DFT results

OFR2 gives Ta4AlC3 in P63/mmc an a of 3.082 Å and a c-axis lattice parameter of 24.600 Å. In the lab, it shows a = 3.112, c = 24.111 Å (293 K, diffraction).

revPBE+D3 predicts that 1T-PtS2 in P-3m1 has an a of 3.573 Å and a c-axis lattice parameter of 4.447 Å. In the lab, it shows a = 3.544, c = 5.029 Å (CdI2 type).